Compound	Space group	System	Theory	Remark	Result	experiment
KLiTa2O6	R32	at 1.5 GPa	PBEsol	-	ΔV/V<sub>0</sub> -1.104 %	-
cubic Bi	Im-3m	-	CHGNet 0.3.0 (machine-learned potential)	-	mean atomic volume 32 Å3/atom	Bi (R-3m): volume 35.07 Å³/atom (78 K, diffraction)
marcasite-type FeSe2	Pnnm	-	PET-MAD-S 1.6 (machine-learned potential)	-	bulk modulus 117 GPa	bulk modulus 114.1 GPa (marcasite type (ferroselite), single crystal, 298 K, third-order Birch-Murnaghan fit, pressure derivative fixed at 4.6, X-ray diffraction under pressure)
Nb2SiN	P4/mmm	-	PBE	-	mean atomic volume 14 Å3/atom	-
tetragonal Pd<sub>5</sub>CaSe	P4/mmm	-	MACE-MPA-0 (machine-learned potential)	-	lowest optical phonon frequency at Γ (imaginary shown as negative) 77.11 cm⁻¹	-
orthorhombic CoNiPAs	Pmm2	-	LDA	doubtful: it includes the strain energy of another functional's geometry	formation enthalpy -0.4 eV atom⁻¹	-
orthorhombic Mo<sub>3</sub>C<sub>2</sub>	Pnma	-	PBE	-	DOS near E<sub>F</sub> (about ±0.4 eV) 0.456 states/eV per atom	-
Ta2MoOs	Fm-3m	+1.5% biaxial strain in the (001) plane	SevenNet-l3i5 (machine-learned potential)	-	mean atomic volume 17 Å3/atom	-
cubic HfV<sub>3</sub>N<sub>4</sub>	Pm-3m	-	PBEsol	-	density ρ 8.607 g/cm³; mean nearest-neighbour (NN) spacing 2.106 Å; cell length a 4.212 Å; mean V-site bond distance (CN = 6) 2.106 Å	-
Ni	-	-	r2SCAN	-	net magnetization 0.8 μB/atom	saturation moment per atom 0.6 μB (fcc)
tetragonal TiGeO<sub>4</sub>	P-4m2	-	PBE	-	cell length a 3.318 Å; lattice parameter c 5.594 Å; density ρ 4.973 g/cm³; mean nearest-neighbour (NN) spacing 1.860 Å; d<sub>min</sub>(Ge–first shell) 1.859 Å; maximum distance from Ge to its first-shell neighbors 1.859 Å	-
L21 TiCo<sub>2</sub>Mn	-	-	PBE	-	net magnetization 1.2 μB/atom	-
tetragonal NbAs	I4<sub>1</sub>md	-	PBEsol	doubtful: the k-mesh, or the interpolation on it, may be too coarse; without LO-TO splitting	highest-frequency Γ mode without LO–TO splitting 266 cm⁻¹	highest zone-centre phonon 268.2 cm⁻¹ (non-centrosymmetric body-centred tetragonal (NbAs type), single crystal, 300 K, polarized micro-Raman)
Al3V3As8	P-6	-	PBEsol	-	cell length a 9.866 Å; lattice parameter c 3.742 Å; density ρ 4.385 g/cm³; mean nearest-neighbour (NN) spacing 2.398 Å	-
tetragonal CaHfNi<sub>2</sub>C<sub>2</sub>	P-4m2	-1% biaxial strain in the (001) plane	AM05	-	mean atomic volume 14 Å3/atom	-
trigonal Ge<sub>7</sub>C	P3m1	-	PET-MAD-S 1.6 (machine-learned potential)	-	mean atomic volume 20 Å3/atom	-
tetragonal Cd<sub>3</sub>STe<sub>2</sub>	I4/mmm	-	PET-MAD-S 1.6 (machine-learned potential)	-	mean atomic volume 26 Å3/atom	-
monoclinic La<sub>2</sub>Y<sub>3</sub>LuO<sub>9</sub>	Cm	-3% biaxial strain in the (100) plane	SevenNet-0 (machine-learned potential)	-	mean atomic volume 14 Å3/atom	-
monoclinic ordered Sn<sub>1.5</sub>Ge<sub>0.5</sub>C	Cm	-	MACE-MPA-0 (machine-learned potential)	-	formation enthalpy 0.6 eV atom⁻¹	-
zinc-blende HfC	F-43m	+1.2% uniaxial strain along [111]	PBEsol	-	strain energy 1.045 meV/atom; uniaxial tensile stress (negative in compression) 1.873 GPa	-
TaNb5N6	C2/m	-	MACE-MPA-0 (machine-learned potential)	-	bulk modulus 398 GPa	-
HfTaNb2N4	P2/m	-	PET-OMAD-S (machine-learned potential)	-	Voigt–Reuss–Hill shear modulus 156.2 GPa; E<sub>VRH</sub> 400.2 GPa; polycrystalline Poisson's ratio ν (Hill average) 0.281; longitudinal acoustic velocity (polycrystalline average) 6.627 km/s; transverse acoustic velocity v<sub>T</sub> in polycrystalline form 3.657 km/s; elastic Debye temperature θ<sub>D</sub> 550.9 K	-
TiWNS	P-6m2	-	PBEsol	-	mean atomic volume 12 Å3/atom	-
hexagonal Pt<sub>6</sub>Ge<sub>2</sub>Si	P-62m	-	LDA	-	lowest optical phonon frequency at Γ (imaginary shown as negative) 53.95 cm⁻¹	-